InGd₃Si (Cmmm, no. 65) by r2SCAN → volume 27.0 Å^3/atom
Lu₂Si₂O₇ (C2/m, no. 12) by PBE0 → PBE0 band gap 7.28 eV; vs lab value: optical gap = 7.15 eV (10 K, exciton peak in synchrotron VUV luminescence excitation)
Pb₂Ni₃Se₂ shandite by r2SCAN → highest magnetic moment on any atom 0.11 μ_B, volume magnetization μ0M 0.03 T, modulus of the electron spin polarization P(EF) 42 %, energy of the lowest non-ferromagnetic order relative to the ferromagnetic state 1 meV per magnetic atom
IrUGe₃ (I4mm, no. 107) by PBE → volume 19.3 Å^3/atom